First-principles data

r²SCAN+D3(BJ) predicts that O1-NiO2 (P-3m1, #164) (+3% shear, axes [11-20] and [0001]) has a min. optical phonon freq. at Γ (imag. as negative) of 531.7 1/cm. DFT (PBEsol) predicts that RuOsP4 (P2/m, #10) has a bulk modulus B of 219 GPa. PET-OMAD-S (machine-learned potential) predicts that B2 ZnSc (Pm-3m, #221) has a bulk modulus B of 75 GPa. r2SCAN meta-GGA gives Ag3K2CsSb2 (R-3m, #166) an effective mass of electrons of 0.28 m_e. rVV10 predicts that CdPbBr2I2 (C2/m, #12) has a volume per atom of 36.1 Å3/atom. HISS gives In2YCsBrCl5 (P1, #1) a calculated band gap of 4.58 eV. DFT-LDA predicts that Ca6Se3Te2S (C2/m, #12) has a hole effective mass mh* harmonically averaged over directions of 0.381 m_e, a G_VRH of 35.53 GPa, an isotropic Young's modulus in the Voigt–Reuss–Hill (VRH) scheme of 87.05 GPa, an ω_max(Γ) of the simulation cell of 264.9 1/cm, a Poisson's ratio (Voigt–Reuss–Hill average) of 0.225 and an isotropic aggregate VP of 4.960 km/s. HSE06 hybrid DFT predicts that Zr2SSeTe2 (P3m1, #156) (biaxial ε∥ = -2%, (0001) plane) has a near-Fermi-level density of states (DOS, window half-width ≈ 0.2 eV) of 0.126 states/eV per atom. r2SCAN meta-GGA predicts that scheelite-type BaMoO4 (I41/a) (+2.4% uniaxial strain along [100], other dimensions held) has a total (electronic + ionic) dielectric constant of 9.8. Measurements on unstrained BaMoO4 (I41/a) find a static permittivity of 8.6 (polycrystal, microwave dielectric measurement). optB88-vdW predicts that SnMg3SeTe3 (Pmm2) has a heat of formation of -0.78 eV atom⁻¹. HSE06 hybrid DFT predicts that SnTi3 (Pm-3m, #221) has a near-Fermi-level density of states (DOS, window half-width ≈ 0.4 eV) of 0.899 states/eV per atom. HSE06 hybrid DFT gives rhombohedral GeTe ([1-100] axis strained by +1%, remaining dimensions unchanged) a calculated band gap of 0.71 eV. Experimentally, unstrained GeTe (distorted rock salt, R3m) has a band gap of 0.6 eV.